Calculations on LaCrCl₂F₄ (I4/mmm, tetragonal) (ferromagnetic (110) sheets with alternating magnetization) with PBEsol yield a max. atomic spin moment ms of 2.468 μB and an energy relative to the FM-initialized state of -2.84 meV per Cr atom.
Calculations on MnCo₂Pt₈ (C2/m, monoclinic) with r2SCAN yield a N(E) within ~0.4 eV of EF of 0.795 states/eV per atom, a spin polarisation in the vicinity of the Fermi level of -17.43 % and a max. atomic spin moment ms of 3.978 μB.
Calculations on TiSnPtTe6 (R3) with PBEsol+DMFT yield a computed bandgap energy of 0.0 eV.
Calculations on delafossite AgInO2 (R-3m) with PBEsol (remark: doubtful: the gap is so narrow that the bands may be inverted) yield a directionally averaged hole effective mass (harmonic mean) of 1.087 m_0.
With r2SCAN, we obtain for AlIn₂Ga₂N₅ (Immm, orthorhombic) a mean atomic volume of 11 Å³ per atom.
In the lab, SrNb2O6 (P21/c) shows a volume of 13.18 Å³/atom (diffraction). With HSE06, we obtain for SrNb₂O₆ (P3̄1m, trigonal) a mean atomic volume of 14 Å³ per atom.
With PBEsol, we obtain for ScZr2In3 (Cmmm) (-3.6% biaxial strain in the (010) plane) a N(E) within ~0.2 eV of EF of 0.779 states/eV per atom, an energy relative to the unstrained structure of 29.25 meV/atom and a half-trace of the in-plane stress tensor (compression negative) of -6.377 GPa.
Calculations on Zr₅Ni₃ (P4/mmm, tetragonal) with EAM (force field) yield a min. optical phonon freq. at Γ (imag. as negative) of 71.41 1/cm.